Within GGA-PBEsol, rhombohedral Li7NbO6 [R3] (under biaxial strain of +2% in the (0001) plane, other dimensions fixed) is found to have a calculated smallest direct gap of 3.967 eV.

Within GGA-PBEsol, rhombohedral RbBiF4 [R-3m] is found to have a hole mass (harmonic mean over directions) of 2.717 m_e.

Within LAK, TaSi [Cmmm] is found to have a volume of 15.9 Å³ per atom.

Al3Ni2 [R-3m] was studied in GGA-PBE, where its density of states within about 0.2 eV of the Fermi level equals 0.630 states/eV per atom.

Within GGA-PBE, Ce2ZnZrO6 [Fm-3m] is found to have a volume of 13.4 Å³ per atom.

hexagonal CdCePd [P-62m] was studied in LDA (VWN), where its density of states within about 0.2 eV of the Fermi level equals 2.759 states/eV per atom, its spin polarisation near the Fermi level equals 57.35 % and its largest spin moment on one atom equals 0.510 μB.

Within GGA-PBEsol, AlB2-type YB2 [P6/mmm] (+1.5% uniaxial strain along [1-100]) is found to have a lattice constant a of 3.308 Å, a lattice constant c of 3.806 Å, a density of 5.131 g/cm³, a mean distance to the nearest neighbour of 2.155 Å, a shortest distance from B to its first shell of neighbours of 1.889 Å and a longest distance from B to its first shell of neighbours of 1.928 Å. When unstrained YB2 (AlB2 type, P6/mmm) is measured, the density is 5.07 g/cm³ (calculated from lattice constants, X-ray density). When unstrained YB2 (P6/mmm) is measured, a = 3.304, c = 3.846 Å (diffraction).

Within GGA-PBE, rhombohedral TiO2 (titania) [R-3m] (remark: doubtful) is found to have a hole mass (harmonic mean over directions) of 1.326 m_e. Experiment gives TiO2 (anatase, I41/amd) a hole mass of 0.8 m_e (298 K).

Within GGA-PBE, monoclinic HfSi3O8 [P2] (remark: without LO-TO splitting) is found to have a top optical phonon of 860 cm⁻¹.

orthorhombic BaSnGe2O7 [Imma] was studied in SevenNet-l3i5+D3(BJ) (machine-learned potential), where its lowest optical phonon at the zone centre (negative if imaginary) equals -112.7 cm⁻¹.

Within GGA-PBEsol, TaNbC2 [P-6m2] is found to have a volume of 11.3 Å³ per atom.

NbW2MoS8 [Pmm2] (on the lattice of NbW2MoSe8) was studied in TPSS, where its density of states within about 0.4 eV of the Fermi level equals 0.221 states/eV per atom.

Within GGA-PBE, AgNi2Al [P3m1] (-2.4% biaxial strain in the (10-10) plane) is found to have a density of states within about 0.2 eV of the Fermi level of 0.947 states/eV per atom, a mean Fermi velocity of 2.565 10⁵ m/s, a spin polarisation near the Fermi level of -33.90 %, a largest spin moment on one atom of 0.309 μB, an energy relative to the unstrained cell of 10.85 meV/atom and a mean in-plane stress, positive in tension of -5.329 GPa.

4H-Cu [P63/mmc] was studied in PET-MAD-S 1.6 (machine-learned potential), where its volume equals 11.5 Å³ per atom. In experiments on Cu (Fm-3m), the volume is 11.83 Å³/atom (diffraction).

monoclinic HfSSe [P2/m] was studied in PBE+D3(BJ), where its calculated smallest direct gap equals 0.648 eV.

SnPbGe2 [Pmm2] (+4.5% shear strain between [010] and [100]) was studied in GGA-PBEsol, where its mean distance to the nearest neighbour equals 2.616 Å, its shortest distance from Pb to its first shell of neighbours equals 2.722 Å and its longest distance from Pb to its first shell of neighbours equals 2.868 Å.